When ZrTa6C7 in No. 166 (+1.5% (0001) biaxial strain, out-of-plane dimension fixed) is calculated with DFT (PBEsol), the density of electronic states g(E) within roughly 0.4 eV on either side of the Fermi level is 0.304 states/eV per atom, the strain energy is 11.77 meV atom⁻¹ and the avg. in-plane stress (+ = tension) is 10.89 GPa.
When B2 ScRh is calculated with DFT (r2SCAN), the G_Hill is 58.42 GPa, the VRH Young's modulus is 155.2 GPa, the c11 is 230.0 GPa, the c12 is 110.7 GPa, the c44 is 57.61 GPa and the Poisson's ratio (Voigt–Reuss–Hill average) is 0.328.
When PbHg6Te7 in R3m is calculated with DFT (PBE), the enthalpy of formation is -0.2 eV/atom.
We ran DFT (PBEsol) on MnVCS in No. 156 (+2.4% (0001) biaxial strain, out-of-plane dimension fixed) and found that its magnetization M is 0.5 Bohr magnetons per atom.
We ran SevenNet-0 (machine-learned potential) on NbMnC in No. 30 (+2.4% uniaxial deformation along [001]) and found that its volume per atom is 12 Å3/atom.
When GeSi11 in No. 8 is calculated with DFT (r2SCAN), the cell length a is 14.34 Å, the lattice parameter b is 3.844 Å, the cell parameter along the c axis is 9.197 Å, the D_calc is 2.601 g cm⁻³, the average nearest-neighbor distance is 2.353 Å and the interaxial angle β in the conventional cell is 106.1 °.
When normal spinel magnesium aluminate ((001) plane strained biaxially by -1.5%) is calculated with PET-OMat-S (machine-learned potential), the volume per atom is 10 Å3/atom. Experimentally, unstrained MgAl2O4 (Fd-3m) has a volume of 9.45 Å³/atom (diffraction).
We ran HSE06@PBE on Si (silicon) and found that its calculated Eg (direct) is 3.301 eV. In experiments on it, the smallest direct gap is 3.4 eV (diamond, approximate).